DFT results

Crystal & Space group & System & measured & Theory & Remark & Result \\
\hline
yttrium oxytelluride & I4/mmm & - & - & HSE06+BSE & - & binding energy of the lowest zero-momentum exciton 0.377 eV; E$_{opt}$ (first bright exciton) 2.673 eV; real part of the complex refractive index at 589 nm with excitonic effects 2.951 \\
Nb3Ru4Ag & I4/mmm & on the lattice of Nb3Ru4Cu & - & DFT-PBEsol & - & electron-phonon resistivity at 300 K 42.0 micro-ohm cm \\
HfCa$_6$O$_8$ & Fm$\bar{3}$m & - & - & r²SCAN+rVV10 & - & calculated bandgap energy 4.66 eV \\
ZnMgS$_2$ & Pna2$_1$ & - & - & PET-OMat-S (machine-learned potential) & - & cell volume per atom 21.7 Å3/atom \\
MgAg4P2 & P42/mnm & - & - & r²SCAN+D3(BJ) & - & cell volume per atom 18.1 Å3/atom \\
A-lanthanum oxide & - & - & La2O3 (Ia-3): volume 18.62 Å³/atom (diffraction) & PET-MAD-S 1.6 (machine-learned potential) & - & cell volume per atom 16.3 Å3/atom \\
In$_2$AuAg & Amm2 & in the unit cell of AgZnIn$_2$ & - & r²SCAN+SOC & doubtful & Fermi-surface average of v$_F$ 11.58 10⁵ m/s \\
CdKSb & P6$_3$/mmc & - & - & DFT-PBEsol & without LO-TO splitting & highest Γ-point phonon frequency 170 cm^-1 \\